Task: estimate the MACE-MPA-0 (machine-learned potential) result for H$_{3}$Cu$_{2}$O$_{3}$Cl in R-3m, no. 166 (+2.4% isotropic strain within the (10-10) plane).
Answer: energy relative to the unstrained cell 2.489 meV/atom and mean in-plane stress, positive in tension 1.658 GPa

Q: What does EDIP (force field) give for 21R-SiC (-2% isotropic strain within the (0001) plane)?
A: The volume is 10 Å³/atom.
Experiment gives unstrained SiC (P3m1) a volume of 10.34 Å³/atom (diffraction).

Task: estimate the GGA-PBEsol result for ordered Sn$_{0.5}$Ge$_{0.5}$TiO$_{4}$ in Pmmm, no. 47 (uniaxial strain ∥ [001]: -0.8%).
Answer: lattice constant a 2.991 Å, lattice constant b 6.519 Å, lattice constant c 6.483 Å, density 5.453 g/cm³, mean distance to the nearest neighbour 1.944 Å and shortest distance from Ge to its first shell of neighbours 1.909 Å

Q: What does CHGNet 0.3.0 (machine-learned potential) give for spinel CdIn$_{2}$O$_{4}$ (uniaxial strain ∥ [110]: +0.5%)?
A: The volume is 15 Å³/atom.
Experimentally, unstrained CdIn2O4 (Fd-3m) has a volume of 13.75 Å³/atom (diffraction).

Q: What does r2SCAN0 give for ordered Hg$_{0.5}$Cd$_{0.5}$Se in P3m1, no. 156 (with the lattice vectors of HgZnSe$_{2}$)?
A: The calculated smallest direct gap is 1.625 eV.

Q: What does LAK give for Ba3Ga3Si2TaO14 in P321 (remark: doubtful: it includes the strain energy of another functional's geometry)?
A: The formation energy is -3.0 eV/atom.

Q: What does r²SCAN give for BaInBO$_{3}$F$_{2}$ in P-62c, no. 190?
A: The electron effective mass is 0.51 m_e.

Q: What does r²SCAN give for orthorhombic-I HfO$_{2}$ (remark: doubtful: it includes the strain energy of another functional's geometry)?
A: The formation energy is -3.9 eV/atom.
As measured, HfO2 (phase not stated) has a formation enthalpy of -1094 kJ/mol, or -3.78 eV/atom.

Q: What does GGA-PBEsol give for TaW$_{3}$Si$_{8}$ in Pmmm, no. 47 (+3% isotropic strain within the (001) plane)?
A: The volume is 14 Å³/atom.

Task: estimate the PBE0@PBE result for ordered Ge$_{0.5}$Si$_{0.5}$O$_{2}$ in Cmmm, no. 65 (at a pressure of 6 GPa).
Answer: calculated band gap 6.1 eV

Task: estimate the optB88-vdW result for PX-phase PbTiO$_{3}$.
Answer: electron effective mass 1.06 m_e

Q: What does GFN1-xTB (tight binding) give for InN in P-6m2, no. 187 (remark: doubtful: the cell is unstable against strain in DFT)?
A: The shear modulus (Hill average) is 25.28 GPa, the Young's modulus (Hill average) is 70.39 GPa and the Poisson's ratio (Hill average) is 0.392.

Q: What does PET-OMat-S+D3(BJ) (machine-learned potential) give for In$_{2}$GaP$_{3}$ in Cmc2$_{1}$, no. 36?
A: The lowest optical phonon at the zone centre (negative if imaginary) is 55.76 cm⁻¹.

Task: estimate the GGA-PBEsol result for ordered Si$_{0.5}$Ge$_{0.5}$ in P3m1, no. 156 (uniaxial strain ∥ [0001]: +0.75%).
Answer: lowest optical phonon at the zone centre (negative if imaginary) 45.32 cm⁻¹

Q: What does MACE-MPA-0 (machine-learned potential) give for Li$_{2}$Zn$_{2}$GaSb in R3m, no. 160?
A: The formation energy is -0.2 eV/atom.

Task: estimate the MACE-MPA-0+D3(BJ) (machine-learned potential) result for LiPO$_{2}$H$_{2}$ in C2/m, no. 12 (remark: doubtful: it relaxed to a cell whose proportions differ from the given one's by over 8%).
Answer: formation energy -1.5 eV/atom

Q: What does LAK give for Ge$_{2}$SbGaTe$_{5}$ in P3m1, no. 156 (-2.4% isotropic strain within the (0001) plane) (remark: doubtful)?
A: The density of states within about 0.2 eV of the Fermi level is 0.320 states/eV per atom.

Task: estimate the LDA result for Na$_{2}$Si$_{2}$O$_{5}$ in P4/mmm, no. 123 (-0.5% isotropic strain within the (100) plane).
Answer: volume 9 Å³/atom
Experimentally, unstrained Na2Si2O5 (P21/c) has a volume of 13.09 Å³/atom (diffraction).

Q: What does GGA-PBE give for Fe$_{3}$Co in Cmmm, no. 65?
A: The density of states within about 0.2 eV of the Fermi level is 0.713 states/eV per atom, the mean Fermi velocity is 3.610 10⁵ m/s, the spin polarisation near the Fermi level is -16.85 % and the largest spin moment on one atom is 2.518 μB.

Q: What does GFN1-xTB (tight binding) give for ordered Bi$_{2}$Se$_{0.75}$Te$_{0.25}$ in P3m1, no. 156 (remark: doubtful: it relaxed to a cell whose proportions differ from the given one's by over 8%)?
A: The lowest optical phonon at the zone centre (negative if imaginary) is 27.23 cm⁻¹.

Task: estimate the GGA-PBEsol result for CdIn2SnSb4 in Cm (remark: doubtful).
Answer: density of states within about 0.2 eV of the Fermi level 0.050 states/eV per atom

Q: What does GGA-PBEsol give for rhombohedral GeSe in R3m?
A: The lowest optical phonon at the zone centre (negative if imaginary) is 75.01 cm⁻¹.

Task: estimate the BLYP result for Mg$_{2}$TiGeO$_{6}$ in R3, no. 146 (+1% biaxial strain in (0001), no Poisson relaxation).
Answer: hole mass (harmonic mean over directions) 1.786 m_e

Q: What does GGA-PBE give for wurtzite GaSb (with the lattice vectors of AlSb)?
A: The mean distance to the nearest neighbour is 2.695 Å and the mean distance from the Ga site to its 4 nearest neighbours is 2.698 Å.

Task: estimate the WC result for ordered Sc$_{0.6}$In$_{0.2}$Al$_{0.2}$N in Cm, no. 8.
Answer: calculated band gap 1.2 eV

Q: What does GGA-PBE give for Li$_{2}$NiMn$_{3}$O$_{8}$ in R-3m, no. 166 (-0.5% isotropic strain within the (0001) plane) (remark: not the ground state)?
A: The strain normal to the (0001) plane is 0.337 %.

Q: What does GGA-PBEsol give for ordered AlP$_{0.5}$As$_{0.5}$ in R3m, no. 160 (-0.5% isotropic strain within the (0001) plane)?
A: The lattice constant a is 3.922 Å, the lattice constant c is 19.37 Å, the density is 3.087 g/cm³, the mean distance to the nearest neighbour is 2.389 Å, the shortest distance from Al to its first shell of neighbours is 2.370 Å and the longest distance from Al to its first shell of neighbours is 2.455 Å.

Q: What does rev-vdW-DF2 give for ordered PbSe$_{0.875}$Te$_{0.125}$ in C2/m, no. 12?
A: The calculated band gap is 0.3 eV.

Task: estimate the GGA-PBE result for KLaZr$_{2}$O$_{6}$ in Amm2, no. 38 (at a pressure of 4 GPa).
Answer: volume 14 Å³/atom

Task: estimate the LDA result for NaCrSe$_{2}$ in R-3m, no. 166 (shear strain of +4.5% between the [0001] and [1-100] directions) (remark: without LO-TO splitting).
Answer: highest zone-center phonon 269 cm-1

Task: estimate the GGA-PBEsol result for Ti5CN4 in I4/m (+0.8% biaxial strain in the (001) plane).
Answer: volume 10 Å³/atom

Q: What does GGA-PBEsol give for Sr$_{2}$HfGeO$_{6}$ in Fm-3m, no. 225?
A: The formation energy is -3.0 eV/atom.